Calculated properties

Measurements on Cs2TeI6 (Fm-3m) find an optical gap of 1.59 eV (UV-vis reflectance).
Q: What does MS2 give for Cs₂TeI₆ (cesium tellurium iodide) (Fm3̄m, cubic)?
A: The computed bandgap energy is 1.6 eV.